First-principles data

## t-HfO2
vdW-DF-cx results
cell volume per atom: 11.0 A^3/atom
expt.: HfO2 (P21/c): volume = 11.53 Å³/atom (diffraction)

## ZrTiO4 (P2/c)
PBE results
calculated E_gap: 2.84 eV
expt.: ZrTiO4 (alloy, Pbcn): band gap = 3.65 eV (diffuse reflectance at room temperature)

## Li2ErIn (Fm-3m)
PBE results
cell volume per atom: 21.1 A^3/atom

## VNb2TaSe8 (Cmmm)
r2SCAN results
magnetization M: 0.25 μ_B/atom

## Mo2S3Te, 2D form, biaxial in-plane strain ε = +1.5%
PBE results
calculated E_gap: 1.13 eV

## SrCaHf2O6 (P4/mmm)
LDA results
calculated minimum vertical band gap: 3.669 eV

## HfMoN2 (P-6m2)
PBE results
electronic density of states near the Fermi level (within about 0.2 eV): 0.440 states/eV per atom
mean Fermi velocity ⟨v_F⟩: 4.771 10⁵ m/s

## VWC2 (Pmm2)
PBE results
cell volume per atom: 10.0 A^3/atom

## GaAs
SevenNet-0 (machine-learned potential) results
empirical Vickers hardness estimate: 3.988 GPa
longitudinal sound velocity v_l (polycrystalline): 4.305 km/s
S-wave velocity of the polycrystalline material: 2.287 km/s
Debye temperature (elastic): 264.6 K
expt.: Knoop hardness = 750 kgf/mm² (50 g load), longitudinal speed of sound = 5.09 km/s (298 K), transverse speed of sound = 3.35 km/s (single crystal, 300 K, piezoelectrically active shear mode), Debye temperature = 344 K (zincblende, 300 K)

## PbMnAs2 (R3m), at a pressure of 4 GPa
PBEsol results
magnetization M: 0.88 μ_B/atom

## Zr3TeSe3S2 (R3)
PET-OMAD-S (machine-learned potential) results
Voigt–Reuss–Hill shear modulus: 20.36 GPa
Hill-averaged Young's modulus: 48.50 GPa
elastic stiffness c11: 96.33 GPa
elastic stiffness c12: 19.72 GPa
elastic stiffness c13: 6.00 GPa
elastic stiffness c33: 26.89 GPa

## Na2CuBr3 (P-3m1)
PBE+D3(BJ) results
frequency of the lowest Γ-point optical mode (negative values denote imaginary frequencies): 54.14 cm^-1